First-principles data

Crystal  Space group  System  expt.  Method  Remark  Result
CSiO4  P-6m2, hexagonal  -  -  GGA-PBE  -  formation energy -1.64 eV per atom
LaMn3Si2  P6/mmm  spins ferromagnetic  -  GGA-PBEsol  -  formation energy -0.40 eV per atom
rock-salt RbI  Fm-3m  -  band gap 6.37 eV  HSE06@PBE  -  calculated band gap 4.83 eV
W2MoSi6  C2/m, monoclinic  under uniaxial strain of +2.4% in the [001] direction, other dimensions fixed  -  GGA-PBE  -  mean distance to the nearest neighbour 2.607 Å; shortest distance from W to its first shell of neighbours 2.637 Å; longest distance from W to its first shell of neighbours 2.652 Å
Nb2Ti3W3N8  P3m1, trigonal  biaxially strained by +2% in the (0001) plane  -  GGA-PBEsol  -  density of states within about 0.4 eV of the Fermi level 0.350 states/eV per atom; energy relative to the unstrained cell 17.65 meV/atom; mean in-plane stress, positive in tension 13.85 GPa
TaSiC2  P63mc  +5.4% shear strain between [1-100] and [11-20]  -  GGA-PBEsol  -  density of states within about 0.2 eV of the Fermi level 0.363 states/eV per atom; energy relative to the unstrained cell 14.72 meV/atom; shear stress 7.190 GPa
CaCdF4  P4/mmm, tetragonal  biaxially strained by -0.8% in the (100) plane  -  revPBE  -  mean electron effective mass 0.53 electron masses
TiMo2N3  P-3m1, trigonal  +4.5% shear deformation between [0001] and [11-20]  -  PET-OMat-S (machine-learned potential)  -  energy relative to the unstrained cell 14.71 meV/atom; shear stress 10.43 GPa
ordered GeIn0.5Ga1.5S4  C222, orthorhombic  at the lattice parameters of Ge2BiGa3S8  -  GGA-PBEsol  -  calculated band gap 0.00 eV
Sr2HfGeO6  Fm-3m, cubic  under 5 GPa  -  MACE-MPA-0 (machine-learned potential)  -  volume 12.3 Å³ per atom
Ga2Al4As3Sb3  Cm, monoclinic  under biaxial strain of +1.5% in the (100) plane, other dimensions fixed  -  GGA-PBEsol  doubtful: the gap is so narrow that the bands may be inverted  hole mass (harmonic mean over directions) 0.106 m_e
Hg2PbP2  P-4m2  -  -  PET-MAD-S 1.6 (machine-learned potential)  -  volume 23.6 Å³ per atom
delta1-MoN  -  biaxially strained by +1.5% in the (0001) plane  unstrained MoN (P63mc): volume 10.01 Å³/atom (diffraction)  GGA-PBEsol  -  volume 10.1 Å³ per atom
ordered Cd0.5Zn0.5Te0.5Se0.5  R3m, rhombohedral  -  -  PBE+D3(BJ)  -  calculated smallest direct gap 0.764 eV
Ba2ZrSnO6  I4/m  on the lattice of Sr2ZrSnO6  unstrained BaZr0.5Sn0.5O3 (alloy, Pm-3m): band gap 4.2 eV (UV-vis diffuse reflectance at room temperature)  PBE0@PBE  -  calculated band gap 7.32 eV
ordered Ge0.5Si0.5C  R3m, rhombohedral  -  -  GGA-PBE  -  volume 11.8 Å³ per atom
ordered Mg2Sn0.5Si0.5O4  P2/m, monoclinic  -  -  MACE-MPA-0 (machine-learned potential)  without LO-TO splitting  highest zone-center phonon frequency 772 cm⁻¹
La3Ta2N3O4  I-4m2, tetragonal  under uniaxial strain of -2.25% in the [110] direction, other dimensions fixed  -  r²SCAN  -  density of states within about 0.4 eV of the Fermi level 0.249 states/eV per atom; energy relative to the unstrained cell 7.127 meV/atom; uniaxial stress, positive in tension -7.338 GPa
MnAsO4F  Pnma, orthorhombic  -  -  PBE+U  -  calculated gap between filled and empty bands at the mesh's k-points, which can be wider than the band gap (0 if under 0.1 eV) 0.00 eV
H3AlO3  P212121, orthorhombic  -  -  GGA-PBE  -  mean electron effective mass 0.41 electron masses
LiTiWO5  Amm2  +0.75% uniaxial strain along [001]  -  GGA-PBEsol  -  energy relative to the unstrained cell 0.149 meV/atom; uniaxial stress, positive in tension 0.934 GPa
Cs2LiVO4  Cmc21  -  -  PBE+U  -  formation energy -2.39 eV per atom
PtCu5Al2  R-3m, rhombohedral  -  -  rev-vdW-DF2  -  calculated band gap 0.00 eV
K5SnAs3  P21/c, monoclinic  under biaxial strain of +1% in the (001) plane, other dimensions fixed  -  HSE06@PBE  -  calculated band gap 1.20 eV